Q: What does PBEsol give for BaCuSF (barium copper sulfur fluoride) (P4/nmm, tetragonal) (at the lattice parameters of BaCuSeF) (remark: doubtful)?
A: The hole mass (harmonic mean over directions) is 0.953 m_e.

Task: estimate the PBE result for SrFe2AuGe (P4/nmm).
Answer: lattice constant a 5.633 Å and lattice constant c 6.063 Å

Task: estimate the r2SCAN result for AlGaP2 (P3m1, trigonal) (ε_[11-20] = -2%, uniaxial) (remark: without LO-TO splitting).
Answer: top optical phonon 447 cm-1

Task: estimate the PBE result for InN6Sc3Y2 (Cm, monoclinic) (ε_biax = -1.2% in the (001) plane).
Answer: lattice constant a 14.28 Å, lattice constant b 3.276 Å, lattice constant c 6.666 Å, density 5.594 g/cm³, mean distance to the nearest neighbour 2.273 Å and shortest distance from Sc to its first shell of neighbours 2.243 Å

Task: estimate the rVV10 result for Mo3O12W (Pm, monoclinic) (ε_biax = -2.4% in the (001) plane).
Answer: lattice constant a 3.813 Å, lattice constant b 3.641 Å, lattice constant c 14.74 Å, density 5.385 g/cm³, mean distance to the nearest neighbour 1.779 Å and shortest distance from W to its first shell of neighbours 1.709 Å

Task: estimate the PBEsol result for 27R-silicon carbide (under uniaxial strain of +4.5% in the [0001] direction, other dimensions fixed).
Answer: calculated smallest direct gap 3.004 eV
Experiment gives unstrained SiC (3C, F-43m) a smallest direct gap of 6.0 eV (298 K).

Q: What does r2SCAN give for F2Ni2O (P4_2/nmc, tetragonal)?
A: The largest spin moment on one atom is 1.660 μB.

Q: What does r²SCAN+D3(BJ) give for S3SeWZr (P3m1, trigonal) (ε_biax = -1.2% in the (0001) plane)?
A: The energy relative to the unstrained cell is 4.448 meV/atom and the mean in-plane stress, positive in tension is -2.891 GPa.

Task: estimate the r2SCAN result for HfNiRu2Si4 (Pm, monoclinic).
Answer: density of states within about 0.2 eV of the Fermi level 0.289 states/eV per atom

Task: estimate the SevenNet-l3i5+D3(BJ) (machine-learned potential) result for S3Se3Sn2Ti (P3m1, trigonal).
Answer: elastic constant C44 10.37 GPa

Q: What does non-SCC DFTB (tight binding) give for SiO2 (C2221)?
A: The volume is 14 Å³/atom.
When it is measured, the volume is 15.08 Å³/atom (diffraction).

Task: estimate the PW91 result for Mn2O4Y (C2/c, monoclinic) (ε_biax = +2% in the (001) plane) (remark: not the ground state).
Answer: net moment 1.3 μB/atom

Q: What does WC give for γ-TiAl (P4/mmm) (on the lattice of TiGa)?
A: The elastic Debye temperature is 572.9 K.

Task: estimate the r2SCAN result for Ba2GeMoO6 (P4/mmm, tetragonal) (remark: doubtful: it includes the strain energy of another functional's geometry).
Answer: energy of formation -2.4 eV/atom

Task: estimate the PBEsol result for Li2FeTe2 (P-4m2) (-0.5% biaxial strain in the (001) plane) (remark: not the ground state).
Answer: net moment 0.8 μB/atom

Q: What does optB88-vdW give for ScSbSe2Te (R3m)?
A: The hole mass (harmonic mean over directions) is 0.263 m_e, the shear modulus (Hill average) is 21.98 GPa, the Young's modulus (Hill average) is 54.87 GPa, the elastic constant C11 is 81.51 GPa and the elastic constant C12 is 24.94 GPa.

Task: estimate the GFN1-xTB (tight binding) result for AlB3N4 (P3m1) (+2% biaxial strain in the (11-20) plane, other dimensions held).
Answer: mean electron mass 1.57 m_e

Task: estimate the HSE06@PBE result for a sheet of InGaSe2 (+1% uniaxial strain along a shortest lattice vector) (remark: doubtful).
Answer: electron affinity 4.1 eV

Task: estimate the PBE result for InNi2Sb (P-6m2).
Answer: volume 18 Å³/atom

Q: What does PET-MAD-S 1.6 (machine-learned potential) give for NbO8Ti2W (Imm2, orthorhombic) (ε_[010] = +2%, uniaxial)?
A: The energy relative to the unstrained cell is 5.593 meV/atom and the uniaxial stress, positive in tension is 8.056 GPa.

Q: What does HSE06 give for 2H-CuAlO2 (P63/mmc)?
A: The calculated band gap is 3.3 eV.

Q: What does PBE give for AgI5Li4 (R-3m, rhombohedral)?
A: The volume is 28 Å³/atom.

Q: What does GFN1-xTB (tight binding) give for a 2D form of PtS6TiZr (remark: doubtful)?
A: The mean electron mass is 3.69 m_e.

Task: estimate the PBE result for MgO4Zn3 (P3m1, trigonal) (ε_[0001] = -3%, uniaxial) (remark: doubtful).
Answer: static permittivity 9

Q: What does r2SCAN give for orthorhombic Ba2Cu3O7Y?
A: The longest distance from Y to its first shell of neighbours is 2.401 Å.

Task: estimate the LDA result for Cd3CTe (Pmmm) (remark: doubtful: it includes the strain energy of another functional's geometry).
Answer: energy of formation 0.6 eV/atom

Q: What does PBE give for HfO6Pb2Sn (Fm-3m, cubic)?
A: The energy of formation is -1.9 eV/atom.

Task: estimate the PBE result for CrSi2 (chromium disilicide) (Fm-3m, cubic).
Answer: density 3.931 g/cm³, mean distance to the nearest neighbour 2.457 Å, lattice constant a 5.675 Å and shortest distance from Cr to another atom 2.457 Å
Experimentally, CrSi2 (P6222) has a density of 4.9 g/cm³.

Task: estimate the r2SCAN result for Rb2InScF6 (Fm-3m) (remark: doubtful: it includes the strain energy of another functional's geometry).
Answer: energy of formation -3.3 eV/atom

Q: What does r2SCAN give for Cd5HgS6 (P3m1, trigonal)?
A: The hole mass (harmonic mean over directions) is 0.373 m_e.

Q: What does HSE06@PBE give for NaNO2 (sodium nitrite) (Imm2, orthorhombic) (under uniaxial strain of +1.6% in the [010] direction, other dimensions fixed)?
A: The calculated smallest direct gap is 4.612 eV.
In experiments on unstrained NaNO2 (Imm2), the optical gap is 3.14 eV (293 K).

Q: What does WC give for BiSbSe3 (Cc, monoclinic) (ε_biax = +1% in the (100) plane)?
A: The energy relative to the unstrained cell is 1.195 meV/atom and the mean in-plane stress, positive in tension is 0.723 GPa.